RbY3S4 (P6_3/mmc, hexagonal) | DFT-r2SCAN | modulus of rigidity (G): 35 GPa | elastic modulus: 89 GPa
AlSb (F-43m) | a calculation of effective masses (r²SCAN on HSE06's structure, without spin-orbit coupling) | splitting between the top two valence bands at the VBM: 0.00 eV
RaMgCrF7 (P2_1/c, monoclinic), (100) surface plane, no spin | r²SCAN+U | surface energy γ: 0.56 J m⁻²
Zr3TiSn4O12 (Pm, monoclinic), (021) surface plane | DFT-r2SCAN (remark: may be polar) | surface energy γ: 1.34 J m⁻²
Mg2CdZn2S5 (Imm2, orthorhombic) | r²SCAN+rVV10 | E_f: -1.20 eV atom⁻¹
LuCu4In (F-43m, cubic), (311) surface plane | DFT-r2SCAN | surface energy γ: 1.63 J m⁻²
Sc2Sn5 (Pmmn, orthorhombic) | r²SCAN, for the best-conducting or the mean polarisation | lowest plasmon energy for the most conductive or the average polarisation: 14.26 eV
Ca10Sb4O3 (I4/mmm, tetragonal) | r²SCAN+rVV10 | V/N: 23.2 Å^3/atom
Ba2GeTe2Se2 (P2_1/m, monoclinic) | r²SCAN+rVV10 | V/N: 34.0 Å^3/atom [lab value: volume = 33.13 Å³/atom (diffraction)]
Zn2TiO4 (C2/m), (201) surface | DFT-r2SCAN | surface energy γ: 0.93 J m⁻²
In3PS3 (Cmc2_1, orthorhombic) | DFT-r2SCAN | mass per unit volume: 4.15 g/cm3 | energy relative to competing phases: 47 meV/atom | E_coh per atom: 3.39 eV atom⁻¹ [lab value: In3PS3 (cubic): density = 4.99 g/cm³]
Hf2TiN (Immm), (001) surface | DFT-r2SCAN | surface energy γ: 2.29 J m⁻²